First-principles data

According to r2SCAN, the (201) surface of Sc2TiIr5B2 (space group P4/mbm) has a work function of 3.95 eV. At the r2SCAN level, Pb2ZrTiO6 (space group R3) shows a bulk modulus K of 110 GPa. Experimentally, PbZr0.5Ti0.5O3 (alloy) has a bulk modulus of 76 GPa (ceramic, sample possibly porous). According to r²SCAN+rVV10, at 300 K with vibrations, cubic ZnS has a r2SCAN volume at 300 K including vibrational effects of 19.50 A^3/atom. Measurements on it find a volume of 19.09 Å³/atom (diffraction). According to HSE06, MgCdZn2O4 (space group I-42m) has a computed Eg (direct) of 2.48 eV and a computed band gap with SOC of 2.47 eV. According to r²SCAN's bands fitted to HSE06's (with spin-orbit coupling), Sr3ZnON2 (space group P4/mmm) has an electronic band gap used (HSE06 hybrid functional, spin-orbit effects included) of 1.82 eV. According to r2SCAN, the (0001) surface of Sc3InN2 (space group P63/mmc) has a γ_surf of 1.67 J/m^2. At the r2SCAN level, Li8TaO6 (space group P-1) shows a bulk modulus K of 106 GPa. According to r²SCAN+U, GdFeO3 perovskite has an average volume per atom of 11.5 A^3/atom. When it is measured, the volume is 11.50 Å³/atom (diffraction).